Simulation summary

Compound & Symmetry & Case & observed & Method & Result \\
\hline
B2 CsAu & - & pressure: 6 GPa & CsAu (CsCl type, Pm-3m) at ambient pressure: density 7.065 g/cm³; CsAu (Pm-3m) at ambient pressure: a = 4.262 Å (diffraction) & DFT (r2SCAN) & lattice constant a 3.959 Å; density 8.825 g/cm³; mean distance to the nearest neighbour 3.429 Å; shortest distance from Cs to its first shell of neighbours 3.429 Å; longest distance from Cs to its first shell of neighbours 3.429 Å; change in volume -20.89 % \\
WMo & Cmmm & - & - & DFT (PBE) & lattice constant a 3.170 Å; lattice constant b 4.492 Å; lattice constant c 4.492 Å; density 14.52 g/cm³; mean distance to the nearest neighbour 2.749 Å; shortest distance from W to its first shell of neighbours 2.749 Å \\
MnCu7Sb4 & Amm2 & +1% uniaxial strain along [001] & - & DFT (PBE) & lattice constant a 4.019 Å; lattice constant b 8.016 Å; lattice constant c 12.54 Å; density 8.108 g/cm³; mean distance to the nearest neighbour 2.639 Å; shortest distance from Mn to its first shell of neighbours 2.606 Å \\
ZrNbTi2O8 & C222, no. 21 & (010) plane strained biaxially by +2.4% & - & DFT (PBE) & lattice constant a 5.684 Å; lattice constant b 9.718 Å; lattice constant c 5.681 Å; density 4.317 g/cm³; mean distance to the nearest neighbour 2.015 Å; shortest distance from Zr to its first shell of neighbours 2.101 Å \\
Li3MnNi2O6 & C2/m, no. 12 & - & - & PBE+U & lattice constant a 12.88 Å; lattice constant b 2.885 Å; lattice constant c 5.886 Å; β of the conventional cell 103.1 ° \\
Co & Fd-3m & - & Co (α, hcp, P63/mmc): density 8.9 g/cm³ (293 K) & DFT (PBE) & lattice constant a 6.512 Å; density 8.504 g/cm³; mean distance to the nearest neighbour 2.435 Å \\
WTiMo2Te8 & Cm, no. 8 & (100) plane strained biaxially by +0.5% & - & rev-vdW-DF2 & lattice constant a 28.21 Å; lattice constant b 3.587 Å; lattice constant c 6.246 Å; density 7.782 g/cm³; mean distance to the nearest neighbour 2.741 Å; shortest distance from W to its first shell of neighbours 2.744 Å \\
MnP-type NiSi & - & (010) plane strained biaxially by -1% & NiSi (orthorhombic Pnma): a = 5.186, b = 3.331 Å (Pnma setting, powder XRD, on the paper's own axes); unstrained NiSi (Pnma): density 5.927 g/cm³ (X-ray) & DFT (PBEsol) & lattice constant a 5.031 Å; lattice constant b 3.416 Å; lattice constant c 5.451 Å; density 6.154 g/cm³; mean distance to the nearest neighbour 2.260 Å; shortest distance from Ni to its first shell of neighbours 2.260 Å \\
SbBN2 & P3m1 & - & - & rev-vdW-DF2 & lattice constant a 2.872 Å; lattice constant c 21.89 Å; density 5.116 g/cm³; mean distance to the nearest neighbour 1.819 Å \\
ScAlN2 & P3m1 & +2.4% uniaxial strain along [11-20] & - & DFT (PBE) & lattice constant a 3.348 Å; lattice constant c 5.144 Å; density 3.278 g/cm³; mean distance to the nearest neighbour 1.951 Å; shortest distance from Sc to its first shell of neighbours 2.035 Å; longest distance from Sc to its first shell of neighbours 2.168 Å \\
PtPdSn8 & C222 & -1% uniaxial strain along [100] & - & DFT (PBEsol) & lattice constant a 6.354 Å; lattice constant b 11.44 Å; lattice constant c 6.410 Å; density 8.919 g/cm³; mean distance to the nearest neighbour 2.780 Å; shortest distance from Sn to its first shell of neighbours 2.778 Å \\
Er5Co6In11 & Cmmm & - & - & DFT (PBE) & lattice constant a 14.52 Å; lattice constant b 14.53 Å; lattice constant c 4.283 Å \\